First-principles data

formula & symmetry & case & functional & remark & result & experiment \\
\hline
Cr2SiO4 & Fddd & - & Boltzmann equation in r2SCAN+U & without scattering by spins & κ$_L$,max/κ$_L$,min at 600 K from the r²SCAN+U phonon BTE 2.91; lowest directional κ$_L$ at 600 K (r2SCAN+U, phonon BTE) 3.14 W/(m·K); mean phonon thermal conductivity κ$_{ph}$ at 600 K calculated using r2SCAN with a Hubbard U correction 6.29 W/(m·K) & - \\
yttrium tetraboride(221) surface & P4/mbm, no. 127 & - & DFT (r2SCAN) & - & surface energy 1.98 J/m2 & - \\
tin tetrahydride & C2/c, no. 15 & - & HSE06 with spin-orbit coupling & - & valley splitting Δ$_v$ of the valence band edge at the HSE06 level 0.000 meV; HSE06 Rashba fraction of the CBM spin texture 0.00 %; Rashba contribution to the spin texture at the valence band edge (HSE06) 0.00 % & - \\
Ba$_4$SrO$_5$ & R$\bar{3}$m, no. 166 & - & r2SCANh & - & ΔE$_f$ -2.78 eV/atom & - \\
Ti3NbAl2 & P-3m1 & (0001) surface & r2SCAN+rVV10 & - & surface energy 2.36 J/m2 & - \\
KAg3Zn2 & P6/mmm & - & Meep, on r2SCAN & - & WGP extinction ratio at 193 nm 4.3 dB; wire grid polarizer transmission (193 nm) 17 % & - \\
Er$_3$Tl$_4$ & R$\bar{3}$, no. 148 & - & isotropic Eliashberg theory in r2SCAN & - & superconducting T$_c$ within the isotropic approximation to Eliashberg theory 3.0 K & - \\
InAsTe$_3$ & P2$_1$/m, no. 11 & - & hybrid DFT (HSE06) & - & magnetic moment 0.00 μB/atom & - \\
Zn$_5$SeS$_4$ & I$\bar{4}$, no. 82 & - & HSE06+D3 & - & ΔE$_f$ -0.93 eV/atom & - \\
U$_2$Co$_3$Ge & P6$_3$/mmc, no. 194 & - & DFT (r2SCAN) & - & width of the photon-energy interval showing hyperbolic behaviour 0.00 eV; C* value in CIELAB colour space 3; CIELAB lightness 82; a* (redness/greenness) 1; yellowness (b*) 3; lowest of the three principal plasma energies 2.09 eV & - \\
MnCo$_8$ & I4/mmm, no. 139 & - & r2SCAN, with independent particles & - & imaginary part of the film's refractive index at 193 nm 1.91; Re(ñ) of the film at 193 nm 1.25; thickness for OD 3 at 193 nm 58 nm & - \\
MgZnPtO$_4$ & P4$_1$22, no. 91 & - & DFT (r2SCAN) & - & ΔE$_f$ -1.66 eV/atom & - \\
HgGeS & Pmmn, no. 59 & - & r2SCAN+rVV10, from the Fermi surface & - & mean plasma energy ħω_p 1.14 eV & - \\
Mg$_2$AsN$_3$ & Cmc2$_1$, no. 36 & - & hybrid DFT (HSE06) & - & theoretical direct band gap 4.29 eV; density ρ 3.85 g/cm^3; energy above the lowest-energy combination of other phases -87 meV per atom & - \\
NaLiO$_2$ & P6$_3$/mmc, no. 194 & - & r2SCANh & - & optical dielectric constant 2.42; lowest optical phonon frequency at Γ 104 cm-1; highest phonon frequency at Γ with the non-analytical term correction 908 cm-1 & - \\
ZnBeGe$_2$N$_4$ & Pc, no. 7 & - & DD-r2SCANH with spin-orbit coupling & - & theoretical E$_{gap}$ 4.59 eV & - \\
Ba$_6$ZrO$_8$ & Fm$\bar{3}$m, no. 225 & - & DFT (r2SCAN) & - & density ρ 5.54 g/cm^3; energy above the lowest-energy combination of other phases 57 meV per atom; crystal binding energy relative to isolated atoms 5.70 eV/atom & - \\
MnFe$_3$Al$_4$(112) surface & I4/mmm, no. 139 & - & DFT (r2SCAN) & - & E$_{vac}$ − E$_F$ 4.40 eV & - \\
pyrochlore lutetium stannate & - & - & DFT (r2SCAN) & - & largest principal value of the r2SCAN BTE lattice thermal conductivity tensor at 300 K 2.38 W/(m·K) & - \\
BaZnPb(11$\bar{2}$4) surface & P6$_3$/mmc, no. 194 & - & r2SCAN+rVV10 & - & surface energy 0.73 J/m2 & - \\
orthorhombic ZnSiN2 & Pna21 & temperature: 300, grain: 20, mass of: Zn, mass: 12.0 & Boltzmann equation in r2SCAN+rVV10, with Zn's mass set to 12 & - & off-diagonal share of the phonon thermal conductivity at 300 K from r2SCAN Boltzmann transport with one atomic species assigned a different mass 0.22 %; r2SCAN BTE 4ph share of heat-carrying phonon scattering at T = 300 K with mass substitution on one element 2.6 %; Λ$_{50}$ at 300 K (phonon BTE, r2SCAN, mass of one element changed) 287.9 nm; r2SCAN phonon thermal conductivity in the a direction at 300 K from Boltzmann transport theory with one element's mass artificially altered 124.85 W/(m·K); κ$_l$,b (300 K, BTE, r2SCAN, mass substitution on one element) 126.54 W/(m·K); lattice thermal conductivity along the c axis at 300 K (BTE, r2SCAN, one element's mass modified) 142.59 W/(m·K) & - \\
TlNb6Te3S5 & P-6 & (0001) surface & r2SCAN+rVV10 & - & surface energy 1.02 J/m2 & - \\
Fe$_5$Ga$_2$Si & R$\bar{3}$m, no. 166 & j: 0.3, double counting: fixed, bands: r2scan, kelvin: 600 & r2SCAN+DMFT at 600 K with J = 0.3 eV and a fixed double counting & with mostly assumed scattering & electronic thermal conductivity κ$_e$ in the paramagnetic state at 600 K from DMFT 8.6 W/(m·K) & - \\
Ba$_2$CuUO$_6$ & I4/m, no. 87 & - & hybrid DFT (HSE06) & - & theoretical direct band gap 3.16 eV & - \\
Pr$_4$As$_3$Se & Cmmm, no. 65 & - & DFT (r2SCAN) & 4f levels left out & theoretical E$_{gap}$ 0.00 eV & - \\
Ba$_3$CrO$_6$(110) surface & Cmc2$_1$, no. 36 & non-spin-polarized & r2SCAN+U & - & surface energy 0.25 J/m2 & - \\
In$_3$AlP$_4$ & I$\bar{4}$2m, no. 121 & temperature: 300 & Boltzmann equation in r2SCAN & - & average lattice thermal conductivity at 300 K (r2SCAN) 35.0 W/(m·K); κ$_{lat}$ along the lowest-conductivity axis (T = 300 K, BTE, r²SCAN) 33.72 W/(m·K); ratio of κ$_L$ in the most conductive direction to that in the least conductive at 300 K (Boltzmann transport, r²SCAN) 1.06; mean relative spectral width of the phonon modes at 300 K from Boltzmann transport theory at the r²SCAN level 0.57 %; fractional contribution of intermode tunnelling to κ$_{ph}$ at T = 300 K from the phonon Boltzmann equation in r2SCAN 0.15 % & - \\
BiRuTe & P2$_1$/c, no. 14 & - & r2SCAN's bands fitted to HSE06's (with spin-orbit coupling) & - & band-gap energy of the bands employed, from HSE06 with spin-orbit coupling (SOC) 0.76 eV & - \\
gamma-Sr$_2$GeSe$_4$ & - & - & hybrid DFT (HSE06) & - & theoretical E$_{gap}$ 2.75 eV & band gap 2.0 eV (optical) \\
Li$_3$Cd$_2$In$_3$ & R3m, no. 160 & - & DFT (r2SCAN) & - & ΔE$_f$ -0.24 eV/atom & - \\
KTb$_2$CuSe$_4$ & Cmcm, no. 63 & - & DFT (r2SCAN) & - & B$_0$ 49 GPa & - \\
GaGeO$_3$ & P$\bar{3}$1m, no. 162 & - & r2SCANh & without LO-TO splitting & top zone-centre optical mode 818 cm-1 & - \\